DFT results

Q: What does r²SCAN give for a neutral Si vacancy in LaAu2GaSi (P4/nmm) (40-atom cell)?
A: The average outward displacement of the defect's nearest neighbors is 0.007 Å and the maximum displacement of a host atom from its unrelaxed position is 0.103 Å.

Q: What does PBEsol+U give for a 2D form of CoAlCl6?
A: The ionization energy is 7.54 eV.

Q: What does HSE06 give for BaTeI (Immm, No. 71)?
A: The formation energy is -1.75 eV per atom.

Q: What does r²SCAN give for Nb_Cr in Cr2Ag2SbS6 (C2/m, No. 12) (sublattice concentration 1/6)?
A: The total spin moment per cell is 14 Bohr magnetons and the maximum atom-resolved spin moment is 2.808 Bohr magnetons.

Q: What does HSE06 give for Ca2NbPt3Ge4 (C222, No. 21)?
A: The density of states within about 0.4 eV of the Fermi energy is 0.329 states/eV per atom.

Task: estimate the PBEsol+D3 result for Cl_F in CsHF (C2/m, No. 12) (sublattice concentration 1/8) (remark: doubtful: it includes the strain energy of another functional's geometry).
Answer: substitution energy 1.90 eV

Task: estimate the r²SCAN+rVV10 result for a 2D form of TiZrTaSe6 (R3, No. 146) (2-layer stack).
Answer: E_vac − EF 5.18 eV

Task: estimate the HSE06 result for a (001) film of Ca2CdO3 (about 10 Å thick ({110} on the underlying cubic axes), with Sr for the outermost Ca).
Answer: calculated lowest direct band-gap energy E_dir 2.223 eV

Task: estimate the SCAN+rVV10 result for Au_Mg in Mg2Pb5Se7 (P-1, No. 2) (sublattice concentration 1/4) (remark: doubtful: it includes the strain energy of another functional's geometry).
Answer: substitution energy 3.35 eV

Q: What does SOGGA give for Lu_La in La2NiCuGe2 (P-6m2, No. 187) (sublattice concentration 1/8) (remark: doubtful: it includes the strain energy of another functional's geometry)?
A: The substitution energy is 0.16 eV.

Task: estimate the HSE06@PBE result for the (1 0 0) facet of Zn3SSeTe (Imm2, No. 44) (d_slab = 4.0 Å).
Answer: calculated lowest direct band-gap energy E_dir 2.822 eV

Task: estimate the OFR2 result for Pb_Sn (site 1 of 3) in Zn3Al2Sn3N8 (Pm, No. 6) (sublattice concentration 1/6).
Answer: density of states within about 0.4 eV of the Fermi energy 0.141 states/eV per atom

Q: What does HISS give for the (100) surface of Mg2Zn3S4Se (Imm2) (7.8 Å film) (remark: doubtful: it includes the strain energy of another functional's geometry)?
A: The surface energy per unit area is 0.52 J m⁻².

Q: What does HSE06 give for Va_Ti^0 (next to 1 Ge and 4 Si) in Ti2V2GeSi (P4mm, No. 99) (24-atom supercell)?
A: The density of states within about 0.4 eV of the Fermi energy is 0.485 states/eV per atom.

Task: estimate the PBEsol result for V_Hf^0 (site 1 of 3) in Hf3TiS2Se6 (P3m1, No. 156) (48-atom supercell) (remark: doubtful: the moment doesn't fit the electron count, so bands are partly filled on this k-mesh).
Answer: total spin moment per cell 1.75 Bohr magnetons and maximum atom-resolved spin moment 0.309 Bohr magnetons

Q: What does HSE06 give for Sr2Pb4Te3Se3 (C2/m, No. 12)?
A: The formation energy is -1.04 eV per atom.

Q: What does r²SCAN give for a neutral Se-on-Hg antisite (next to 4 Te) in Hg2SeTe (R3m) (32-atom cell, from the pure elements)?
A: The formation energy is 1.34 eV.

Q: What does HISS give for the (1 1 0) facet of zirconium (Fm-3m, No. 225) (d_slab = 4.7 Å)?
A: The E_vac − EF is 3.14 eV.
Experimentally, Zr (P63/mmc) has a work function of 4.05 eV (photoelectric measurement).

Task: estimate the HSE06 result for the (0 0 1) facet of Ca3FeN3 (Cmcm, No. 63) (d_slab = 7.4 Å).
Answer: maximum atom-resolved spin moment 2.484 Bohr magnetons

Task: estimate the PBEsol result for TiMn2Pt3 (Cmmm, No. 65) (remark: not the ground state).
Answer: density of states within about 0.4 eV of the Fermi energy 0.736 states/eV per atom, spin polarization near the Fermi level -19.13 %, Hill shear modulus 86.50 GPa, polycrystalline Young's modulus (Hill) 224.5 GPa, maximum atom-resolved spin moment 3.712 Bohr magnetons and polycrystalline Poisson's ratio ν (Hill average) 0.298

Task: estimate the r²SCAN result for Rh substituting for Hf in cubic Hf3N4 (I-43d) (1 in 12).
Answer: cell length a 6.757 Å and volume change per atom 2.013 %

Task: estimate the r²SCAN+D3(BJ)-ATM result for V_Te^0 (site 2 of 2) in Cd7HgS6Te2 (P3m1, No. 156) (supercell size: 48 atoms, reference: pure elements).
Answer: formation energy 1.63 eV

Task: estimate the optB88-vdW result for the (11-20) surface of WCo (R-3m) (4.0 Å film) (remark: doubtful: it includes the strain energy of another functional's geometry).
Answer: surface energy per unit area 2.83 J m⁻²

Q: What does OFR2 give for the (1 1 0) facet of platinum (I4/mmm, No. 139) (d_slab = 11.9 Å) (remark: doubtful: it includes the strain energy of another functional's geometry)?
A: The surface energy per unit area is 1.63 J m⁻².
Experiment gives Pt (Fm-3m) a mean surface energy of 2.28 J/m² (polycrystal).